Simulation summary

We ran PBEsol on CaC2-type barium dioxide and found that its calculated widest gap near the Fermi level is 2.064 eV and its calculated gap between filled and empty levels is 2.064 eV.
When Li_Ga in cubic VCrFeGa [F4̄3m] (1 out of 8) is calculated with PBEsol (remark: doubtful), the density of states within about 0.4 eV of the Fermi level is 0.696 states/eV per atom, the spin polarisation near the Fermi level is -67.81 %, the net spin moment of the cell is 17.53 μB and the largest spin moment on one atom is 1.831 μB.
We ran rev-vdW-DF2 on orthorhombic Mg₂LaPt (010) [Cmcm] (slab thickness = 5.2 Å) (remark: doubtful) and found that its density of states within about 0.2 eV of the Fermi level is 0.729 states/eV per atom.
We ran LDA on trigonal CsYMnBr₆ (112̄0) [P312] (slab thickness = 14.0 Å) and found that its largest spin moment on one atom is 4.322 μB.
We ran HSE06 on the (100) face of orthorhombic CsPbBr₃ (caesium lead bromide) [Cmcm] (slab thickness = 6.7 Å) and found that its ionization potential is 5.00 eV. Measurements on CsPbBr3 (Pnma) find an ionisation energy of 5.8 eV (film).
When eta-AuSn4 [Ccce] is calculated with PBEsol, the density of states within about 0.2 eV of the Fermi level is 0.423 states/eV per atom.
When cubic LiNi₂Si (110) [Fm3̄m] (slab thickness = 5.8 Å) is calculated with optB88-vdW (remark: doubtful: it includes the strain energy of another functional's geometry), the surface energy is 1.54 J/m².
When neutral V_Ge in orthorhombic La₃Ga₃Ge [Imm2] (35-atom host supercell) is calculated with r2SCAN, the mean outward shift of the defect site's first shell of neighbours is -0.017 Å and the largest shift of a host atom is 0.136 Å.
When As_Ta in L12 TaCo₃ [Pm3̄m] (1 out of 8) is calculated with rVV10, the density of states within about 0.4 eV of the Fermi level is 1.137 states/eV per atom.
When In substituting for Zn (4-fold site) in CaZn3Al [I4mm] (1 in 15) is calculated with PBEsol, the substitution energy is -0.09 eV.
When trigonal AlNbCN [P3m1] is calculated with PBEsol, the volume is 12.4 Å³ per atom.
We ran LDA on tetragonal Co₈NiB₂Si₄ [I4̄2m] and found that its density of states within about 0.4 eV of the Fermi level is 0.845 states/eV per atom.